Simulation summary

- Au6In4SnBi [C2/m, monoclinic], -2.4% biaxial strain in the (010) plane: PBE a 14.36 Å, cell length b 5.181 Å, lattice constant c 9.306 Å, mass per unit volume 11.83 g/cc, mean nearest-neighbour (NN) spacing 2.835 Å, minimum first-shell distance around Au 2.801 Å
- TiSiO4 [Cmmm], -0.75% uniaxial strain along [100]: PBE a 6.248 Å, cell length b 6.356 Å, lattice constant c 2.814 Å, mass per unit volume 4.158 g/cc, mean nearest-neighbour (NN) spacing 1.835 Å, minimum first-shell distance around Ti 1.924 Å
- ScInGaN3 [P3m1], +2.25% uniaxial strain along [1-100], other dimensions held: PBE lowest optical-branch frequency at the BZ center (negative for an imaginary mode) 89.71 cm⁻¹
- Ga6P4SbAs [Cm, monoclinic]: PBEsol+D3(BJ) me* 0.09 m_e
- VSnS4 [Cmmm, orthorhombic], at 1.5 GPa: MS2 density of states within about 0.2 eV of the Fermi energy 0.243 states/eV per atom, spin polarization P close to the Fermi level 65.23 %, largest local magnetic moment (spin contribution) 1.278 μB
- 2H-SiC [P63mc]: HSE06@PBE computed Eg 3.22 eV [expt.: band gap 3.2 eV (2H)]
- SnGeSi2O8 [P2/m, monoclinic], +1.5% biaxial strain in the (001) plane, other dimensions held: LDA direction-averaged hole mass mh (harmonic mean) 1.345 m_e
- AgCd2GaO4 [P2/m, monoclinic]: MACE-MPA-0 (machine-learned potential) lowest optical-branch frequency at the BZ center (negative for an imaginary mode) -53.50 cm⁻¹
- MnTe [R-3m, rhombohedral]: SevenNet-0 (machine-learned potential) mean atomic volume 23.9 Å³/atom [expt.: MnTe (P63/mmc): volume 25.70 Å³/atom (300 K, diffraction)]
- AlGaAs2 [Pmn21, orthorhombic]: PBE shear modulus (VRH average) 38.94 GPa, isotropic Young's modulus in the Voigt–Reuss–Hill (VRH) scheme 96.89 GPa
- ZrTi3O8 [P2/m, monoclinic], -1.5% biaxial strain in the (100) plane: PBEsol direction-averaged hole mass mh (harmonic mean) 2.798 m_e
- SiO2 [I41/amd, tetragonal], -1.6% uniaxial strain along [100]: BKS (force field) energy difference ΔE with respect to the unstrained lattice 3.559 meV/atom, longitudinal stress in uniaxial tension (+) or compression (−) -8.754 GPa
- AgGaSeTe, 2D form: rSCAN (remark: doubtful) electron work function 4.90 eV
- SrMnO3 [P63/mmc, hexagonal]: PBEsol+U mean atomic volume 12.4 Å³/atom
- KScTi2O6 [Amm2, orthorhombic]: PBE me* 5.14 m_e
- MnFe2Ni [P4mm, tetragonal]: MEAM (force field) C44 72.07 GPa, Poisson's ratio (Voigt–Reuss–Hill average) 0.358, vL (polycrystal) 5.429 km s⁻¹, polycrystalline shear wave velocity 2.555 km s⁻¹, Debye temperature from elastic constants 376.5 K
- WZ InP: PBE mean atomic volume 26.4 Å³/atom [expt.: InP (F-43m): volume 25.03 Å³/atom (diffraction)]
- BaLi2 [P6/mmm, hexagonal]: PBE density of states within about 0.2 eV of the Fermi energy 0.736 states/eV per atom, average Fermi velocity 4.380 10⁵ m/s, direction-averaged Drude plasma frequency 3.355 eV, in-plane Drude plasma frequency 3.599 eV, unscreened plasma frequency along c 2.803 eV, ρ0λ averaged over transport directions 21.24 10⁻¹⁶ Ω m²
- PdCoGaAl [P4mm, tetragonal], at 6 GPa: PBEsol volume strain εV -3.048 %
- ScGe2NbO6 [Amm2], -2% biaxial strain in the (001) plane: PBEsol mean atomic volume 13.1 Å³/atom
- Fe3NiSi [P213, cubic], +2.4% biaxial strain in the (001) plane: PBEsol magnetization M 1.34 μ_B/atom
- Co3N4 [Fd-3m, cubic], on the lattice of Co3O4: LDA (remark: doubtful) density of states within about 0.4 eV of the Fermi energy 0.826 states/eV per atom
- In7P4As3 [Cm]: PBE+D3(BJ) (remark: doubtful: the gap is so narrow that the bands may be inverted) direction-averaged hole mass mh (harmonic mean) 0.053 m_e
- Fe3Co10Ni [P3m1]: PBEsol magnetization M 1.63 μ_B/atom